With r²SCAN, we obtain for NaInTe₂ (No. 164) an average κL at 300 K of 1.063 W m-1 K-1, a κL perpendicular to c at 300 K of 1.249 W m-1 K-1, a c-axis component of the lattice thermal conductivity tensor at 300 K of 0.691 W m-1 K-1 and an orientation-averaged phonon thermal conductivity at 300 K for isotopically pure material of 1.066 W m-1 K-1.
Calculations on lithium oxide (No. 136) (ε_biax = +1% in the (001) plane) with PET-OMAD-S (machine-learned potential) yield an average κL at 300 K of 17.00 W m-1 K-1, a κL perpendicular to c at 300 K of 13.14 W m-1 K-1, a c-axis component of the lattice thermal conductivity tensor at 300 K of 24.72 W m-1 K-1 and an orientation-averaged phonon thermal conductivity at 300 K for isotopically pure material of 17.46 W m-1 K-1.
With r²SCAN, we obtain for zirconium titanate (No. 5) (ε_biax = +3% in the (001) plane) (remark: doubtful: two programs disagree under PBEsol) an average κL at 300 K of 4.853 W m-1 K-1 and an orientation-averaged phonon thermal conductivity at 300 K for isotopically pure material of 4.873 W m-1 K-1.
With rVV10, we obtain for SnS2 (R-3m) (remark: doubtful) an average κL at 300 K of 6.893 W m-1 K-1, a κL perpendicular to c at 300 K of 9.623 W m-1 K-1, a c-axis component of the lattice thermal conductivity tensor at 300 K of 1.434 W m-1 K-1 and an orientation-averaged phonon thermal conductivity at 300 K for isotopically pure material of 7.013 W m-1 K-1. When SnS2 (P-3m1) is measured, the thermal conductivity is 3.45 W/(m K) (nanostructure, 16 nm, in the basal plane, 295 K, microfabricated thermoelectric measurement platform).